DFT results

YAg₆Si₂ [P4/mmm, No. 123] | r2SCAN | compression modulus 103 GPa
Ho2Mn2Co15 [R-3m] | r2SCAN | volume per atom 13 Å3/atom
hafnium nickel stannide half-Heusler, temperature: 300 | Boltzmann equation in r2SCAN | average κL at room temperature (BTE, r2SCAN) 19.05 W/m-K | lowest principal lattice thermal conductivity at room temperature from the phonon Boltzmann equation with r2SCAN force constants 19.05 W/m-K | anisotropy factor κ_lat(max)/κ_lat(min) at room temperature from the BTE with the r2SCAN meta-GGA 1.00 | average relative linewidth ⟨Γ/ω⟩ at room temperature from the r2SCAN phonon Boltzmann equation 0.53 % | relative coherence contribution to the lattice thermal conductivity at room temperature (BTE, r2SCAN) 0.41 %; vs experimental value: thermal conductivity = 12 W/(m K) (300 K)
hexagonal Pd₂Ge | revTPSS | net spin moment 0.0 μB/atom
stannite Cu₂HgGeS₄, (001)-oriented surface | r2SCAN+rVV10 (remark: may be polar) | surface formation energy 1.1 J/m²
SbSiTe3 [R-3] | r2SCAN | r2SCAN electronic dielectric constant 15.65
Ge(TeO₃)₂ [P2₁/c, No. 14] | HSE06+D3 | formation energy from the elements -1.2 eV/atom
NiPtO₂ [R3̄m, No. 166], neutral V_O | r2SCAN+U | vacancy-induced change in total magnetic moment 0.17 μ_B